First-principles data

- orthorhombic InGaAlSb3 (space group Imm2): r2SCAN+rVV10 κph,a (300 K, r2SCAN BTE) 16.78 W/(m K), r2SCAN lattice thermal conductivity κL in the b direction at room temperature from the phonon Boltzmann equation 17.10 W/(m K), c-axis phonon thermal conductivity κph at room temperature (Boltzmann transport equation, r²SCAN meta-GGA) 10.39 W/(m K), thermal-conductivity-weighted median phonon mean free path at room temperature from r2SCAN BTE calculations 243.9 nm, Tr(κL)/3 of the isotopically pure material at room temperature (BTE, r2SCAN functional) 14.90 W/(m K), proportion of heat-carrying phonon scattering due to four-phonon interactions in an r2SCAN BTE calculation at room temperature 18.2 %
- YHfN2 (space group Fd-3m): r²SCAN density ρ 9.52 g/cm^3, energy relative to competing phases -15 meV per atom, atomization energy per atom 6.99 eV per atom, electronic DOS g(EF) 0.20 per eV per atom
- tetragonal CdSi7P2 (space group I-4m2), (001)-oriented surface: r²SCAN surface energy γ 0.82 J/m²
- Cs2Na2Se (space group R-3m): GGA-PBEsol mean atomic volume 47.1 A^3/atom
- tetragonal GaGe2P (space group I-42d): r²SCAN density ρ 4.70 g/cm^3, energy relative to competing phases 186 meV per atom, atomization energy per atom 3.57 eV per atom
- trigonal GaAsHBr (space group P3m1): HSE06+D3 calculated direct band gap 2.05 eV, calculated Eg (with SOC) 1.91 eV, density ρ 4.24 g/cm^3, energy relative to competing phases 44 meV per atom
- hexagonal LiSc2O3 (space group P63/mmc): r²SCAN elastic shear modulus 67 GPa, Young modulus 167 GPa
- orthorhombic CaSiN2 (calcium silicon nitride) (space group Pna21): r²SCAN mean atomic volume 12.4 A^3/atom; vs experiment: CaSiN2 (Pbca): volume = 12.11 Å³/atom (150 K, diffraction)
- orthorhombic Bi2SeS2 (space group Pnma): strained cells' stresses (r2SCAN+rVV10) longitudinal elastic stiffness given to AMSET 53 GPa
- orthorhombic SnGe3O8 (space group Immm): Boltzmann equation in r2SCAN off-diagonal share of κ_lat at room temperature with the r2SCAN meta-GGA 2.00 %, lattice thermal conductivity anisotropy ratio κ_max/κ_min at room temperature (BTE, r2SCAN) 1.88, lowest directional κL at room temperature (r2SCAN, phonon BTE) 15.65 W/(m K), r2SCAN average phonon linewidth-to-frequency ratio at room temperature 1.1 %, isotropic average of the lattice thermal conductivity tensor at room temperature (Boltzmann transport, r2SCAN meta-GGA) 22.66 W/(m K)
- cubic Co (cobalt) (space group Fm-3m): r2SCAN, at 300 K with vibrations V(300 K) from r2SCAN with phonon contributions 10.94 A^3/atom; vs experiment: volume = 11.13 Å³/atom (diffraction)
- tetragonal CuBe2InSe4 (space group I-42m), wavelength: 470, thickness: 400, diameter: 20, bias: 0.8, gap: HSE06, bands: semilocal: AMSET (on r2SCAN's bands) electron mobility in the photodiode 388.2 cm² V⁻¹ s⁻¹, hole drift mobility in the photodiode 51.1 cm² V⁻¹ s⁻¹
- hexagonal Pb6SiO8 (space group P63mc), (21-30)-oriented surface: r²SCAN surface energy γ 0.30 J/m²
- CuGe2O5 (space group Pmma), temperature: 300: r2SCAN+rVV10 proportion of heat-carrying phonon scattering due to four-phonon interactions in an r2SCAN BTE calculation at room temperature 13.9 %, thermal-conductivity-weighted median phonon mean free path at room temperature from r2SCAN BTE calculations 23.7 nm
- Sc5Zr3N8 (space group R-3m): anisotropic Eliashberg theory in r2SCAN anisotropic Migdal–Eliashberg critical temperature Tc (r²SCAN, SOC-corrected where applicable) 0.5 K
- rhombohedral Pb3As2 (space group R-3m): rev-vdW-DF2 formation energy 0.04 eV per atom
- monoclinic Ba3Si4P6 (space group P21/m): HSE smallest HSE06 direct gap between the first and second conduction bands near the band edge (up to 5 eV) 0.44 eV, limited density-of-states mass md for electrons with the HSE06 hybrid functional 0.67 m₀
- trigonal Tl2Bi (space group P-3m1): GGA-PBEsol density ρ 11.51 g/cm^3, energy relative to competing phases 19 meV per atom, electronic DOS g(EF) 0.44 per eV per atom
- monoclinic Tl3In3Se2S4 (space group C2/m), (001)-oriented surface: r²SCAN IP 4.44 eV
- orthorhombic CsYFeS3 (space group Cmcm): PBEsol+U highest zone-centre vibrational wavenumber excluding the longitudinal-optical (LO) shift 321 cm⁻¹, frequency ω of the phonon with the highest infrared intensity 186 cm⁻¹, relative contribution of the strongest band to the total infrared intensity 35 %, band strength A of the most intense infrared absorption 1038 km/mol per formula unit, total integrated infrared absorption intensity per unit volume 18.79 km/mol per Å³
- tetragonal LiAuGa2Te4 (space group I-4): HSE calculated E_gap 1.50 eV
- Sc2VMoC4 (space group R-3m), (01-12) surface: r²SCAN surface energy γ 1.85 J/m²
- tetragonal PrRe4B4 (space group P42/n): r²SCAN (remark: 4f moments left out) net magnetization 0.00 μB/atom
- rhombohedral CdIn2Cl6 (space group R3): HSE calculated E_gap 1.67 eV
- CuBe2AlO4 (space group P-3m1), temperature: 300, grain: 20: r2SCAN+U κL along c at room temperature (r2SCAN+U, phonon BTE) 53.48 W/(m K)
- Li2CuGaF6 (space group Pnnm): r2SCAN+D4 elastic shear modulus 30 GPa, Young modulus 78 GPa
- rhombohedral NiIrO3 (space group R-3): r²SCAN mean atomic volume 10.3 A^3/atom
- YMg2Si2 (space group P4/mmm), spin-orbit: if heavy: isotropic Eliashberg theory in r2SCAN Tc (isotropic Migdal–Eliashberg) 0.0 K
- cubic Cs3KSn (space group I-43m): r²SCAN density ρ 2.20 g/cm^3, energy relative to competing phases 27 meV per atom, atomization energy per atom 1.38 eV per atom, electronic DOS g(EF) 0.59 per eV per atom
- orthorhombic BiGeTe3 (space group Cmc21), temperature: 900, bands: hse06, carriers: holes, doping: 19: phonons at Γ and the response to a field (r2SCAN+rVV10) static dielectric constant εs (AMSET input) 25.4, polar phonon effective energy ħω_eff 15 meV
- cubic Ir3Sn3Ge4 (space group Im-3m): r²SCAN bulk modulus 144 GPa
- tetragonal InAlP2 (space group I-42d), temperature: 300, bands: hse06, carriers: electrons, doping: 19: AMSET without the carriers' screening of phonons (r2SCAN's bands fitted to HSE06's, with spin-orbit coupling) μn at room temperature from AMSET 288 cm² V⁻¹ s⁻¹, second-best-axis μn at room temperature computed with AMSET 380 cm² V⁻¹ s⁻¹, polar optical phonon (POP) fraction of intrinsic electron scattering at room temperature 88 %, intrinsic electron–polar-phonon scattering rate at room temperature 15.1 per ps, AMSET-calculated mobility at room temperature for an electron concentration of 10¹⁹ cm⁻³ 108 cm² V⁻¹ s⁻¹, AMSET n-type conductivity at room temperature for n = 10¹⁹ cm⁻³ 173 S/cm; vs experiment: Al0.5In0.5P (alloy, F-43m): electron mobility = 400 cm²/(V s) (1e+17 carriers per cm³, 300 K, n-type, Se-doped)